{"compound": "Sr₂IrAl₃", "space_group": "P6₃/mmc, #194", "method": "r2SCAN", "volume [Å³/atom]": 21.9}
{"compound": "C₄H₂₀I₈N₂O₄Sb₂", "space_group": "P2₁/c, #14", "experiment": "volume = 16.30 Å³/atom (85 K, diffraction)", "method": "r2SCAN+rVV10", "volume [Å³/atom]": 16.2}
{"compound": "Sr6InRu2O12", "space_group": "C2/m", "method": "r2SCAN", "volume [Å³/atom]": 14.3}
{"compound": "Pr₉Sb₅O₅", "space_group": "P4/n, #85", "experiment": "volume = 25.15 Å³/atom (296 K, diffraction)", "method": "r2SCAN+rVV10", "volume [Å³/atom]": 25.8}
{"compound": "ordered Ba₀.₅Sr₀.₅S", "space_group": "P4/mmm, #123", "method": "r2SCAN+rVV10", "volume [Å³/atom]": 30.1}
{"compound": "Mg₃ZrIr₄", "space_group": "P4/mmm, #123", "method": "r2SCAN", "volume [Å³/atom]": 15.5}
{"compound": "K₂Al₂Si₃S₁₀", "space_group": "Fdd2, #43", "method": "r2SCAN+rVV10", "volume [Å³/atom]": 24.9}
{"compound": "Ti₃GaC", "space_group": "Cmcm, #63", "method": "r2SCAN", "volume [Å³/atom]": 14.1}
{"compound": "BaLaAuS3", "space_group": "Pnma", "method": "r2SCAN+rVV10", "volume [Å³/atom]": 25.6}
{"compound": "RbNaCoO₃", "space_group": "C2/c, #15", "method": "r2SCAN+U", "volume [Å³/atom]": 14.1}
{"compound": "Fe₃(AsO₄)₂(O₂)₄", "space_group": "P1, #1", "method": "r2SCAN+U", "volume [Å³/atom]": 13.5}
{"compound": "LaPoCl", "space_group": "P4/nmm, #129", "method": "r2SCAN+rVV10", "volume [Å³/atom]": 29.6}
{"compound": "CsKNpF₆", "space_group": "P-31c, #163", "method": "r2SCAN+U", "volume [Å³/atom]": 24.7}
{"compound": "Ca₂AgSn₅", "space_group": "I-42m, #121", "method": "r2SCAN", "volume [Å³/atom]": 26.1}
{"compound": "Ba2Rh2Ge", "space_group": "C2/c", "method": "r2SCAN", "volume [Å³/atom]": 25.1}
{"compound": "rhombohedral sodium azide", "method": "r2SCAN", "volume [Å³/atom]": 14.3}
{"compound": "V₅Rh₆Zn", "space_group": "Immm, #71", "method": "r2SCAN", "volume [Å³/atom]": 13.5}
{"compound": "Nb₂CuZn", "space_group": "P4/mmm, #123", "method": "r2SCAN", "volume [Å³/atom]": 15.3}
{"compound": "ScRh₂Zn", "space_group": "P4/mmm, #123", "method": "r2SCAN", "volume [Å³/atom]": 14.8}
{"compound": "K₂TbPuTe₄", "space_group": "P2/m, #10", "method": "r2SCAN+rVV10", "volume [Å³/atom]": 35.8}
{"compound": "K₃Na₂TiF₉", "space_group": "P-3m1, #164", "method": "r2SCAN", "volume [Å³/atom]": 15.2}
{"compound": "La₂MgCu₃Zn₄", "space_group": "P-4m2, #115", "method": "r2SCAN", "volume [Å³/atom]": 19.2}
{"compound": "Pt₂MnAl", "space_group": "P4/mmm, #123", "method": "r2SCAN", "volume [Å³/atom]": 14.5}
{"compound": "Y₂PdIn₃", "space_group": "Pmm2, #25", "method": "r2SCAN", "volume [Å³/atom]": 23.9}